DFT results

According to rVV10, Sc2H2IBr3 in P3m1 has a lowest zone-center optical phonon frequency (negative if imaginary) of 18.90 cm⁻¹.

At the PBEsol level, monoclinic Ba2AuIn3 in Cm, #8 (at 2 GPa) shows a mean atomic volume of 28.3 Å³/atom.

According to r2SCAN, monoclinic LiH2N in Cm, #8 has a mean atomic volume of 7.6 Å³/atom. In experiments on LiH2N (I-4), the volume is 8.13 Å³/atom (diffraction).

At the mTASK level, trigonal BaGaBi in P3m1, #156 shows a hole effective mass (harmonic mean over directions) of 0.358 mₑ.